{"compound": "Ba2O8I3Br", "space_group": "C2", "method": "SevenNet-l3i5 (machine-learned potential)", "V/N [Å3/atom]": 23.3}
{"compound": "scandium molybdenum nitride (Sc2MoN4)", "space_group": "Fddd", "method": "MS-B86bl", "electron effective mass [mₑ]": 0.40}
{"compound": "Cd3Zn2S4Se", "space_group": "R3m", "method": "DFT-PBEsol", "softest optical mode frequency at q = 0 (negative if unstable) [cm-1]": 26.79}
{"compound": "Zr6SeS3", "space_group": "Amm2", "method": "rVV10", "polycrystalline shear wave velocity [km/s]": 3.029, "θ_D^el [K]": 364.4}
{"compound": "titanium rhodium germanide (TiRhGe)", "space_group": "P63/mmc", "method": "DFT-r2SCAN", "ρλ figure of merit for c-axis transport [10⁻¹⁶ Ω m²]": 4.311}
{"compound": "CaMgSeS", "space_group": "Amm2", "method": "DD-r2SCANH", "computed bandgap energy [eV]": 4.47}
{"compound": "Ba2Se5S", "space_group": "C2", "method": "r2SCAN+D3(BJ)", "remark": "doubtful: it includes the strain energy of another functional's geometry", "ΔH_f [eV per atom]": -1.21}
{"compound": "Ba4Sn2SeS7", "space_group": "P1", "method": "DFT-HSE06", "ΔH_f [eV per atom]": -1.59}
{"compound": "palladium ruthenium fluoride (PdRuF6)", "space_group": "R-3", "system": "(0001) in-plane biaxial strain of -1%", "method": "DFT-r2SCAN", "ε_zz (z normal to the (0001) plane) [%]": 0.917}
{"compound": "intermetallic TiNbPd2", "space_group": "P4/mmm", "method": "AM05", "D(E) averaged from about 0.2 eV below to about 0.2 eV above E_F [states/eV per atom]": 0.999, "average v_F [10⁵ m/s]": 4.166}
{"compound": "TiWSe2Te2", "space_group": "P3m1", "system": "cell parameters taken from NbWSe2Te2", "method": "r2SCAN+rVV10", "softest optical mode frequency at q = 0 (negative if unstable) [cm-1]": 21.10}
{"compound": "Si2S3O", "space_group": "C2", "method": "TASK", "computed direct gap E_g,dir [eV]": 4.617}
{"compound": "Hg2Zn3SSe4", "space_group": "R3m", "method": "Stillinger-Weber (force field)", "G_H [GPa]": 25.99, "VRH Young's modulus [GPa]": 68.73, "c11 [GPa]": 106.3, "c12 [GPa]": 48.56, "c13 [GPa]": 42.76, "c33 [GPa]": 100.1}
{"compound": "Cd2Zn3SSe4", "space_group": "R3m", "system": "-4.5% biaxial strain in the (11-20) plane", "method": "r2SCAN+rVV10", "V/N [Å3/atom]": 23.0}
{"compound": "lanthanum tantalate (LaTaO4)", "space_group": "I41/a", "method": "DFT-r2SCAN", "computed bandgap energy [eV]": 5.15}
{"compound": "intermetallic Ru2Pt3", "space_group": "R-3m", "method": "DFT-r2SCAN", "V/N [Å3/atom]": 14.6}
{"compound": "CaCdBi2S4Br2", "space_group": "C2/m", "method": "DFT-PBEsol", "polycrystalline longitudinal sound velocity [km/s]": 3.374, "polycrystalline shear wave velocity [km/s]": 1.808, "θ_D^el [K]": 204.4}
{"compound": "Cd5HgZn2S8", "space_group": "P3m1", "method": "Stillinger-Weber (force field)", "V/N [Å3/atom]": 23.5}
{"compound": "ZnGaAlSO3", "space_group": "P1", "method": "DFT-r2SCAN", "ΔH_f [eV per atom]": -1.97}
{"compound": "MnP-type nickel monosilicide", "method": "DFT-r2SCAN", "D(E) averaged from about 0.2 eV below to about 0.2 eV above E_F [states/eV per atom]": 0.264}
{"compound": "SiAsH", "space_group": "P3m1", "method": "r2SCAN+rVV10", "ΔH_f [eV per atom]": -0.03}
{"compound": "α-V2O5", "space_group": "Pmmn", "system": "+4.5% uniaxial strain along [010], other dimensions held", "method": "MACE-MPA-0 (machine-learned potential)", "remark": "doubtful: it relaxed to a cell whose proportions differ from the given one's by over 8%", "energy difference ΔE with respect to the unstrained lattice [meV/atom]": 12.59, "σ (uniaxial, tension positive) [GPa]": 6.191}
{"compound": "Cd4HgS4Te", "space_group": "Imm2", "system": "(001) in-plane biaxial strain of -2%", "method": "DFT-PBEsol", "softest optical mode frequency at q = 0 (negative if unstable) [cm-1]": 25.65}
{"compound": "AlB2-type MnB2", "space_group": "P6/mmm", "system": "+1.5% uniaxial strain along [1-100]", "experiment": "unstrained MnB2 (P6/mmm): ordered moment = 2.6 μB (powder, for Mn, neutron diffraction)", "method": "DFT (LDA)", "D(E) averaged from about 0.4 eV below to about 0.4 eV above E_F [states/eV per atom]": 0.306, "maximum local spin moment [Bohr magnetons]": 2.206}
{"compound": "intermetallic MgScIrRh", "space_group": "F-43m", "method": "DFT-HSE06", "D(E) averaged from about 0.2 eV below to about 0.2 eV above E_F [states/eV per atom]": 0.311, "average v_F [10⁵ m/s]": 9.930, "G_H [GPa]": 78.44, "VRH Young's modulus [GPa]": 201.4, "c11 [GPa]": 252.2, "c12 [GPa]": 106.6}
{"compound": "magnesium zirconium nitride (MgZrN2)", "space_group": "R-3m", "system": "(0001) in-plane biaxial strain of +2%", "method": "DFT (LDA)", "V/N [Å3/atom]": 11.3}
{"compound": "L12 Pt3In", "system": "(111) in-plane biaxial strain of +1.6%", "method": "HISS", "D(E) averaged from about 0.2 eV below to about 0.2 eV above E_F [states/eV per atom]": 0.538, "average v_F [10⁵ m/s]": 5.211, "energy difference ΔE with respect to the unstrained lattice [meV/atom]": 8.248, "half-trace of the in-plane stress tensor (compression negative) [GPa]": 5.043}
{"compound": "In4BiSb2Se", "space_group": "I-42m", "system": "(100) in-plane biaxial strain of +2%", "method": "DFT-PBEsol", "D(E) averaged from about 0.2 eV below to about 0.2 eV above E_F [states/eV per atom]": 0.267, "energy difference ΔE with respect to the unstrained lattice [meV/atom]": 3.326, "half-trace of the in-plane stress tensor (compression negative) [GPa]": 0.746}
{"compound": "strontium titanium antimonide (SrTiSb)", "space_group": "I4/mmm", "system": "under biaxial strain of +1% in the (110) plane, other dimensions fixed", "method": "DFT-PBEsol", "softest optical mode frequency at q = 0 (negative if unstable) [cm-1]": 79.31}
{"compound": "HfSeTe", "space_group": "P3m1", "system": "under biaxial strain of +3% in the (0001) plane, other dimensions fixed", "method": "rVV10", "energy difference ΔE with respect to the unstrained lattice [meV/atom]": 15.41, "half-trace of the in-plane stress tensor (compression negative) [GPa]": 2.839}
{"compound": "titanium niobium ruthenium nitride (TiNb2Ru2N5)", "space_group": "P3m1", "method": "DFT-PBEsol", "ΔH_f [eV per atom]": -0.51}
{"compound": "Hf4AuC2S", "space_group": "P-6m2", "method": "MACE-MPA-0 (machine-learned potential)", "remark": "without LO-TO splitting", "top zone-centre optical mode [cm-1]": 439}